Bi3InS6 (R3m, no. 160), (0001) surface; r2SCAN; surface energy per unit area: 0.03 J/m^2
SrHgSiS4 (Ama2, no. 40); PBEsol ΔSCF, scaled to measurement; estimated lowest 4f→5d absorption energy of Ce³⁺: 3.26 eV
BaSrO2 (R-3m), interstitial Cl; r2SCAN (remark: with one O atom pushed out of its site, with the framework broken); binding energy of a single interstitial Cl atom: -1.05 eV
Sm3Au3Sb4 (I-43d, no. 220), (321) surface; r2SCAN (remark: may be polar); surface energy per unit area: 0.97 J/m^2